Simulation summary

TiPdAu [I4mm] by SOGGA → elastic constant C13 143.6 GPa, elastic constant C33 320.5 GPa, elastic constant C44 85.49 GPa, Poisson's ratio (Hill average) 0.371
Ag2Cl6Sn [R-3], (0001) biaxial strain, ε∥ = -3%, ε⊥ = 0 by PBEsol+D3 → calculated band gap 1.66 eV
CrRh6Ru2 [C2/m], (001) in-plane biaxial strain of +2.4% by r2SCAN+rVV10 → density of states within about 0.2 eV of the Fermi level 1.102 states/eV per atom, energy relative to the unstrained cell 26.81 meV/atom, mean in-plane stress, positive in tension 12.51 GPa
I6In2LaNa [R3], -3% uniaxial strain parallel to [0001] by DFT-PBEsol → volume 42.6 Å³/atom
Ag3Al6Au5 [Amm2] by MVS → density of states within about 0.4 eV of the Fermi level 0.202 states/eV per atom
MgPt3 [I4/mmm] by DFT-PBEsol → formation energy -0.47 eV/atom; vs expt.: MgPt3 (Pm-3m): formation enthalpy = -178 kJ/mol (powder, 298 K, solution calorimetry in tin)
Au2BiIn [Pmmn] by DFT-r2SCAN → lattice constant a 4.395 Å, lattice constant b 5.567 Å, lattice constant c 7.873 Å, density 12.38 g/cm³, mean distance to the nearest neighbour 2.838 Å
F3K3O3Te [R3] by SOGGA11-X → calculated band gap 6.77 eV
CaO8Rb2Se2 [R-3m], lattice fixed to that of Rb2PbSe2O8 by revTPSS (remark: doubtful) → hole mass (harmonic mean over directions) 5.655 m_e
Cd5S3Te2 [Imm2], (010) in-plane biaxial strain of +0.75% by DFT-HSE06 → lattice constant a 4.381 Å, lattice constant b 21.74 Å, lattice constant c 6.153 Å, density 5.177 g/cm³, mean distance to the nearest neighbour 2.611 Å, shortest distance from Cd to its first shell of neighbours 2.545 Å
Co4Cu4Ru [I4/mmm] by DFT-r2SCAN → volume 11.6 Å³/atom
Pt2CoAl2 [I4/mmm] by PET-OMat-S (machine-learned potential) → lowest optical phonon at the zone centre (negative if imaginary) 91.97 cm⁻¹
CrRu5 [P-62m] by vdW-DF3-opt1 → density of states within about 0.2 eV of the Fermi level 0.868 states/eV per atom
Pb4Se3Te3Zn2 [C2/m] by SevenNet-0 (machine-learned potential) → formation energy -0.40 eV/atom
CMgMoTi [P63mc], lattice fixed to that of TiMoInC by DFT-r2SCAN → calculated band gap 0.00 eV
HgMnTe2 [P3m1] by DFT (LDA) (remark: not the ground state) → net magnetic moment 1.18 μB/atom